compound & symmetry & system & theory & remark & result & observed \\
\hline
LaZnSbO & P4/nmm & - & SevenNet-0+D3(BJ) (machine-learned potential) & - & bulk modulus K 59 GPa & - \\
MgSnO3 & C2/m & - & MACE-MPA-0 (machine-learned potential) & - & formation energy -2.19 eV atom⁻¹ & - \\
orthorhombic intermetallic MoAg & Cmmm & (010)-plane biaxial strain: -2.4% & DFT (PBEsol) & - & average volume per atom 15.4 Å^3/atom & - \\
Rb2CaCoF6 & P4/mmm & - & PBE+U & - & unit-cell edge length a 6.067 angstrom; cell parameter along the c axis 4.442 angstrom & - \\
orthorhombic HgI2NSb & Amm2 & - & PBE0@PBE & - & computed band gap E_g 2.78 eV & - \\
PbCaTi2O6 & P4/mmm & - & DFT-LDA & - & computed band gap E_g 1.84 eV & - \\
trigonal ordered Ge0.625Si0.375 & P3m1 & at 6 GPa & GFN1-xTB (tight binding) & - & frequency of the lowest Γ-point optical mode (negative values denote imaginary frequencies) 37.77 cm^-1 & - \\
cubic BaTiO3 (barium titanate) & Pm-3m & constrained to the PbTiO3 lattice & r2SCAN meta-GGA & - & bulk modulus K 229 GPa & unstrained BaTiO3 (cubic perovskite, Pm-3m): bulk modulus 200 GPa \\
monoclinic ordered W0.5Mo0.5SSe & Cm & - & r²SCAN+D3(BJ) & without LO-TO splitting & top zone-centre optical mode 436 cm^-1 & - \\
B2 ruthenium aluminide & Pm-3m & - & r2SCAN meta-GGA & - & density of states within about 0.2 eV of the Fermi energy 0.758 states/eV per atom; average electron speed at the Fermi level 5.803 10⁵ m/s; Voigt–Reuss–Hill shear modulus 118.2 GPa; isotropic Young's modulus in the Voigt–Reuss–Hill (VRH) scheme 301.1 GPa; second-order elastic constant C11 348.7 GPa; second-order elastic constant C12 158.7 GPa & shear modulus 106 GPa (polycrystal, experimental column of Table 8), Young's modulus 267 GPa \\
rhombohedral Ga3SbTe6 & R3m & - & vdW-DF-cx & - & formation energy -0.18 eV atom⁻¹ & - \\
hexagonal ordered K0.5Li0.5Te & P6_3/mmc & at 6 GPa & r2SCAN meta-GGA & - & average volume per atom 28.5 Å^3/atom & - \\
PtCu3Al8 & C2 & - & optB88-vdW & - & density of states within about 0.4 eV of the Fermi energy 0.345 states/eV per atom & - \\
trigonal tellurium & - & - & DFT-LDA & doubtful & second-order elastic constant C44 50.36 GPa; ν_VRH 0.240 & C44 31.3 GPa (single crystal, 295 K, sound velocity), Poisson's ratio 0.33 (hexagonal) \\
monoclinic ordered Ga0.5Al0.5NO4 & C2 & (001)-plane biaxial strain: +0.8% & DFT (PBE) & - & d_max from Ga to its first coordination shell 1.928 angstrom; out-of-plane strain normal to (001) -0.586 % & - \\
trigonal GeS7SbSc3 & P3m1 & - & rVV10 & - & formation energy -1.39 eV atom⁻¹ & - \\
rhombohedral intermetallic Cu4SnBi10 & R3m & - & DFT-LDA & doubtful: the cell's symmetry or starting geometry may have kept it from a lower structure & density of states within about 0.4 eV of the Fermi energy 0.275 states/eV per atom & - \\
rhombohedral cadmium titanate & - & (0001)-plane biaxial strain: +1% & DFT (PBEsol) & without LO-TO splitting & top zone-centre optical mode 665 cm^-1 & unstrained CdTiO3 (R-3): highest zone-centre phonon 694 cm⁻¹ (powder, Raman spectroscopy) \\
monoclinic zirconium molybdenum oxide ZrMoO5 & Pm & (010)-plane biaxial strain: +0.5% & DFT (PBE) & - & average volume per atom 14.2 Å^3/atom & - \\
cubic magnesium vanadium nitride Mg4VN4 & P-43m & - & PET-OMat-S (machine-learned potential) & - & frequency of the lowest Γ-point optical mode (negative values denote imaginary frequencies) 165.9 cm^-1 & - \\
SrCrGa3 & P21/m & - & DFT (PBE) & - & net magnetic moment μ 0.00 μ_B/atom & - \\
orthorhombic sodium lithium sulfide Na5LiS6 & Amm2 & (001)-plane biaxial strain: -2.25%, cell clamped out of plane & HSE06@PBE & - & computed lowest direct band-gap energy E_dir 2.755 eV & - \\
tetragonal intermetallic GdNiAl3 & I4mm & - & PW91 & - & net magnetic moment μ 1.43 μ_B/atom & - \\
Cd2Mg6S7Se & Cm & - & PET-OMAD-S (machine-learned potential) & - & average volume per atom 23.5 Å^3/atom & - \\